First-principles data

According to r2SCAN+D3(BJ)-ATM, HfSe₂Te₆TiZr₂ [P1] has a calculated VBM–CBM gap of 0.0 eV.
According to MS2, BeCd₃S₃Se [P4/mmm] has a calculated VBM–CBM gap of 0.0 eV.
At the PBEsol level, Fe₂Pd₇ [Fmmm] (AFM stacking of FM (100) layers) shows a calculated VBM–CBM gap of 0.0 eV.
At the PBEsol+DMFT level, WMo2Se6 [P-6m2] shows a calculated VBM–CBM gap of 0.9 eV.
At the revPBE0 level, AgCuP₂Rb₄ [Cm] shows a calculated VBM–CBM gap of 2.6 eV.
According to HSE06, In2GaP3 [C2/m] has a calculated VBM–CBM gap of 0.0 eV.
According to r2SCAN, Al₂B₆N₅P₃ [P3m1] has a calculated VBM–CBM gap of 0.5 eV.
According to M08-HX, Sc₆SnTe₁₀ [R3̄m] has a calculated VBM–CBM gap of 2.7 eV.
At the optB88-vdW level, As₄Fe₄LiU [Cmmm] shows a calculated VBM–CBM gap of 0.0 eV.
At the vdW-DF3-opt1 level, Hf₂O₃ [C2/m] shows a calculated VBM–CBM gap of 0.0 eV.
According to LDA, Cd2HgZnS4 [Pm] (+1.5% biaxial strain in the (001) plane) has a calculated VBM–CBM gap of 0.5 eV.
According to rev-vdW-DF2, HfTi2Se6 [P-31m] (P-31m order with 67% unlike pairs) has a calculated VBM–CBM gap of 0.0 eV.
According to DSH, BaNb₄O₁₂Sr [P2/m] has a calculated VBM–CBM gap of 5.0 eV. In the lab, Sr0.5Ba0.5Nb2O6 (tetragonal tungsten bronze, P4bm) shows a band gap of 3.26 eV (ceramic, spectroscopic ellipsometry).
At the HSE06+D3(BJ) level, YCu2Sc2Te2O4 [I4/mmm] (on the lattice of YCu2Bi2Te2O4) shows a calculated VBM–CBM gap of 0.0 eV.
At the HSE06 level, BaHMgSb [P4/nmm] shows a calculated VBM–CBM gap of 1.4 eV.
According to r2SCANh, Nb3TeI7 [P3m1] (-1.6% uniaxial strain along [11-20]) has a calculated VBM–CBM gap of 1.1 eV.